First-principles data

TlLu6Sc5O18 in P21/c was studied in HSE06, where its E_form equals -3.4 eV atom⁻¹. Within diffusion Monte Carlo on cohesion (with LDA's fixed nodes), NaSbTe2 in R-3m is found to have a DMC cohesive energy of 2.60 eV atom⁻¹. PaUTi in P63/mmc was studied in PBE, where its theoretical density equals 14.27 g/cm3, its ΔE vs. competing phases equals 42 meV per atom, its crystal binding energy relative to isolated atoms equals 6.16 eV atom⁻¹ and its density of states at the Fermi energy equals 1.25 per eV per atom. Within r2SCAN, NbNiGa in F-43m is found to have a mean atomic volume of 16 Å^3/atom. LaCeAl2O6 in R32 was studied in r2SCAN, where its theoretical density equals 6.58 g/cm3 and its crystal binding energy relative to isolated atoms equals 6.81 eV atom⁻¹. CsBSe3 in Cc was studied in r²SCAN+rVV10, where its bulk modulus K equals 19 GPa. Within r2SCAN, Ca3Cu3Si4 in Cmcm is found to have an E_form of -0.5 eV atom⁻¹. Within r²SCAN+U, Na3MoF6 in P21/c is found to have a theoretical density of 3.53 g/cm3 and a ΔE vs. competing phases of -27 meV per atom. URu3Si2 in P6/mmm was studied in PBE, where its mean atomic volume equals 16 Å^3/atom. Within r²SCAN+U, Ca5Fe3O8 in F222 is found to have a mean atomic volume of 12 Å^3/atom. Within r2SCAN, Ag2NiO2 in P-3m1 is found to have an E_form of -0.6 eV atom⁻¹. LaTm3S6 in P21/m was studied in r2SCAN (remark: 4f moments left out), where its net magnetic moment μ equals 0.0 μ_B/atom. Within r²SCAN+rVV10, BeCN2 in P3221 is found to have a net magnetic moment μ of 0.0 μ_B/atom. Within r2SCAN, BaRhSnF in P4/nmm is found to have a computed band gap Eg of 0.0 eV. Within PBE, Cs2NaYF6 in Fm-3m is found to have a theoretical density of 4.19 g/cm3, a ΔE vs. competing phases of -21 meV per atom and a crystal binding energy relative to isolated atoms of 4.70 eV atom⁻¹. NaBeN in P42/mmc was studied in r²SCAN+rVV10, where its theoretical density equals 2.11 g/cm3, its ΔE vs. competing phases equals 291 meV per atom and its crystal binding energy relative to isolated atoms equals 3.75 eV atom⁻¹. SrCu in P6/mmm was studied in r2SCAN, where its theoretical density equals 3.86 g/cm3, its crystal binding energy relative to isolated atoms equals 2.89 eV atom⁻¹ and its density of states at the Fermi energy equals 0.543 per eV per atom. orthorhombic Cu2GeSe3 was studied in r2SCAN, where its net magnetic moment μ equals 0.0 μ_B/atom. Within PBE, rock-salt ZrAs is found to have a computed band gap Eg of 0.0 eV. As measured, ZrAs (P63/mmc) has a band gap of 0 eV (metallic, no gap). Within r²SCANh, ZrNbO3N in P21 is found to have a computed Eg^dir of 3.77 eV, a theoretical density of 6.05 g/cm3 and a ΔE vs. competing phases of 56 meV per atom. Within r2SCAN, AlPO4 in Cmcm is found to have an E_form of -2.8 eV atom⁻¹. Measurements on AlPO4 (P3221) find a formation enthalpy of -1734 kJ/mol (298.15 K, HF solution calorimetry of Juza et al.). IrPdPt7Pb in I4/mmm was studied in r2SCAN, where its bulk modulus K equals 228 GPa. Within r2SCAN, RbCl3 in Pm-3n is found to have a computed band gap Eg of 0.0 eV. Within r²SCAN+U, Co2SiO4 in Pmn21 is found to have a maximum local magnetic moment of 2.52 μ_B, a μ0M of 0.00 T and an energy of the lowest non-ferromagnetic order relative to the ferromagnetic state of -18 meV per magnetic atom. In the lab, Co2SiO4 (Pnma) shows an ordered moment of 3.87 μB (single crystal, for Co, Co1 site (4a), neutron diffraction). Within r²SCAN+rVV10, Cs2SrCaBr6 in C2/m is found to have a mean atomic volume of 36 Å^3/atom. Within r2SCAN, NaH2PO4 in Fdd2 is found to have a computed Eg^dir of 6.40 eV. Within r2SCAN, MnCuAs in P4/nmm is found to have a maximum local magnetic moment of 3.90 μ_B, a μ0M of 0.00 T and an energy of the lowest non-ferromagnetic order relative to the ferromagnetic state of -350 meV per magnetic atom. As measured, MnCuAs (tetragonal Cu2Sb type, P4/nmm) has an ordered moment of 3.6 μB (film, for Mn, 300 K, neutron diffraction). Within r2SCAN, Fe5CoGa2 in P4/mmm is found to have a maximum local magnetic moment of 2.69 μ_B, a μ0M of 1.71 T, a magnitude of the spin polarization at the Fermi level of 18 % and an energy of the lowest non-ferromagnetic order relative to the ferromagnetic state of 132 meV per magnetic atom. RbGaBr4 in I41/a was studied in r²SCAN+rVV10, where its net magnetic moment μ equals 0.0 μ_B/atom. Within PBEsol, beta-Si3N4 in P63/m is found to have a theoretical density of 3.18 g/cm3. As measured, it has a density of 3.2 g/cm³ (ceramic, hot-pressed, >95% Si3N4). Cs2PtAt6 in Fm-3m was studied in r²SCAN+rVV10, where its E_form equals -0.8 eV atom⁻¹. LiNiMn2F7 in P-1 was studied in r²SCAN+U, where its E_form equals -2.8 eV atom⁻¹.